DFT results

CdPb2Sn2Te5 in Imm2, on the lattice of MgPb2Sn2Te5 by DFT-r2SCAN -> mean nearest-neighbor separation 3.127 Å, mean distance between the cadmium site and the 6 closest atoms 3.107 Å
Na3VO4 in P-43m by DFT-HSE06 -> calculated band gap 5.57 eV
FeTi4 in I4/m, tetragonal by DFT-PBEsol -> electronic DOS in a window of about ±0.2 eV centered on the Fermi energy 1.300 states/eV per atom, polycrystalline shear modulus in the Voigt-Reuss-Hill approximation 53.57 GPa, Hill Young's modulus EH 142.4 GPa, C11 211.3 GPa, C12 107.8 GPa, C13 92.47 GPa
Sn4NiCo in R-3m, rhombohedral by DFT-HSE06 -> electronic DOS in a window of about ±0.2 eV centered on the Fermi energy 0.256 states/eV per atom
InAl5 in Pmmm by PET-OMat-S (machine-learned potential) (remark: doubtful: it relaxed to a cell whose proportions differ from the given one's by over 8%) -> polycrystalline shear modulus in the Voigt-Reuss-Hill approximation 14.86 GPa, Hill Young's modulus EH 40.95 GPa, Poisson's ratio (Hill) 0.378, longitudinal sound speed in the polycrystalline material 4.519 km s⁻¹, vt (polycrystal) 2.002 km s⁻¹, Debye temperature from elastic constants 253.7 K
ZrRu6Si4 in P-6m2 by DFT-HSE06 -> electronic DOS in a window of about ±0.4 eV centered on the Fermi energy 0.495 states/eV per atom
ordered KCuSe0.5S0.5 in C2/m, monoclinic by DFT-PBEsol -> hole conductivity effective mass (directional harmonic mean) 0.170 mₑ, polycrystalline shear modulus in the Voigt-Reuss-Hill approximation 26.80 GPa, Hill Young's modulus EH 66.73 GPa, frequency of the highest optical mode at Γ in the computed cell 305.2 cm-1, energy of mixing ΔE_mix (reference states: KCuSe and KCuS, both in space group P63/mmc) 2.172 meV atom⁻¹, Poisson's ratio (Hill) 0.245
KTaO3 in Pm-3m, -1% uniaxial strain along [111] by DFT-HSE06 -> calculated band gap 3.48 eV [expt.: unstrained KTaO3 (Pm-3m): band gap = 3.6 eV (powder, diffuse reflectance absorption spectroscopy)]
PtRh2ErB in P4/mmm, tetragonal by DFT-HSE06 -> volume 14.7 A^3/atom
Cu3AsO2Se2 in C2, monoclinic by MACE-MPA-0 (machine-learned potential) (remark: doubtful: the cell is unstable against strain in DFT) -> bulk modulus K 56 GPa
ordered MgTe0.25Se0.75 in Pm-3m, cubic by WC -> calculated smallest direct gap 1.228 eV
Mg3Te2S in Cc, monoclinic by DFT (LDA) (remark: doubtful: it includes the strain energy of another functional's geometry) -> energy of mixing ΔE_mix (reference states: MgTe and MgS, both in space group F-43m) 21.35 meV atom⁻¹
AlGa2P2As in Imm2, orthorhombic, ε_biax = +3% in the (010) plane by DFT-PBEsol (remark: without LO-TO splitting) -> top zone-centre optical mode 411 cm-1
D019 Rh3Mo by TM -> ΔEf -0.25 eV atom⁻¹
NiHfSi4 in R-3m, rhombohedral by DFT-r2SCAN -> ΔEf -0.35 eV atom⁻¹
CuAl2SeTe3 in P1 by DFT-HSE06 -> calculated band gap 0.00 eV
Hf3N4 in Fd-3m, cubic by PET-OMat-S+D3(BJ) (machine-learned potential) -> directionally averaged lattice thermal conductivity κL at room temperature 12.59 W/(m·K), Tr(κL)/3 at room temperature with zero isotopic mass variance 12.65 W/(m·K)
ZnPdRhLi in F-43m, cubic by PET-OMAD-S (machine-learned potential) -> bulk modulus K 138 GPa
ordered Cs0.5Rb0.5PbI3 in Pmn21, orthorhombic by PBEsol+D3 (remark: doubtful: it includes the strain energy of another functional's geometry) -> ΔEf -1.50 eV atom⁻¹
Cd2ZnSeTe2 in I-4m2, +1.2% shear strain between [001] and [100] by r²SCAN+D3(BJ)-ATM -> calculated smallest direct gap 1.114 eV
AgBa2As in R-3m, rhombohedral by DFT-r2SCAN -> ΔEf -0.84 eV atom⁻¹
AuPd3 in I4/mmm, tetragonal, at 8 GPa by DFT-r2SCAN -> lattice constant a 3.914 Å, c-axis lattice parameter 7.798 Å, mass per unit volume 14.35 g cm⁻³, mean nearest-neighbor separation 2.762 Å, minimum distance from Au to its nearest neighbors 2.762 Å, longest Au–neighbour distance in the first coordination sphere 2.767 Å
Ag4C2SO5 in Pm, monoclinic by DFT-r2SCAN -> effective mass of electrons 1.16 mₑ
SrMg2PtGa in I4mm by PET-OMAD-S (machine-learned potential) -> lowest Γ-point phonon frequency excluding acoustic modes (imaginary reported as negative) 79.61 cm-1